Calculated properties

[SCAN] orthorhombic Cu₂K₂STe (space group Amm2, orthorhombic): E_form = -0.7 eV atom⁻¹
[SevenNet-0 (machine-learned potential)] Au2NiSn (space group R3m) (remark: without LO-TO splitting): highest Γ-point phonon frequency = 182 cm-1
[SCAN+rVV10] Pb2SeS (space group P-4m2): E_form = -0.3 eV atom⁻¹
[r2SCAN+D3(BJ)] InGa2Al3As6 (space group P3m1): orientationally averaged effective hole mass (harmonic average) = 0.269 mₑ
[PET-MAD-S 1.6 (machine-learned potential)] rhombohedral PbPdI₆ (space group R-3m, rhombohedral), biaxially strained by +0.75% in the (0001) plane: volume = 41 Å³ per atom
[r2SCAN meta-GGA] monoclinic AlBr₂I (space group C2/m, monoclinic): theoretical energy band gap = 3.5 eV
[HSE06 hybrid DFT] K2SrTa2O7 (space group I4/mmm), -2% uniaxial strain along [110]: a-axis length = 3.951 angstrom, c lattice constant = 21.96 angstrom, ρ_calc = 6.199 g/cm^3, average nearest-neighbor distance = 2.143 angstrom, minimum distance from O to its nearest neighbors = 1.849 angstrom, d_max from O to its first coordination shell = 2.113 angstrom [experiment: unstrained K2SrTa2O7 (I4/mmm): a = 3.986, c = 21.785 Å (powder X-ray diffraction)]
[HSE06+D3(BJ)] monoclinic C₇H₁₃ClN₂O₅ (space group P2₁/c, monoclinic): theoretical lowest direct band-gap energy E_dir = 6.159 eV
[DFT (PBEsol)] triclinic Ag₃CuSi₂Se₆ (space group P1, triclinic): electronic density of states near the Fermi level (within about 0.4 eV) = 0.153 states/eV per atom
[PET-OMat-S (machine-learned potential)] cubic PbTi₃ (space group Pm-3m, cubic) (remark: without LO-TO splitting): highest Γ-point phonon frequency = 234 cm-1
[r2SCAN meta-GGA] hexagonal NiY₆Ge₂ (space group P-62m, hexagonal), biaxially strained by +1% in the (10-10) plane: electronic density of states near the Fermi level (within about 0.2 eV) = 1.305 states/eV per atom, strain energy = 0.908 meV per atom, average in-plane normal stress (+ tensile, − compressive) = 0.685 GPa
[HSE06 hybrid DFT] monoclinic Cd₅Mg₂STe₆ (space group Cm, monoclinic), [010] axis strained uniaxially by -1%: theoretical lowest direct band-gap energy E_dir = 1.742 eV
[PET-OMat-S (machine-learned potential)] tetragonal Ga₁₀Cu₂MoW₃ (space group P4/mmm, tetragonal): lowest zone-center optical phonon frequency (negative if imaginary) = 44.78 cm-1
[HSE06 hybrid DFT] orthorhombic Pt₃Sr₄P (space group Pmm2, orthorhombic): elastic-constant Debye temperature T_D = 201.3 K
[rVV10] tetragonal SnGeSe₂ (space group P4/mmm, tetragonal): C44 = 21.51 GPa, Hill-averaged Poisson ratio = 0.238, longitudinal wave velocity of the polycrystalline aggregate = 4.171 km s⁻¹, polycrystalline shear wave velocity = 2.445 km s⁻¹, elastic-constant Debye temperature T_D = 271.1 K
[r2SCAN meta-GGA] tetragonal NiAgCuCa₂O₂S₂ (space group I-4m2, tetragonal) (remark: doubtful): E_form = -1.5 eV atom⁻¹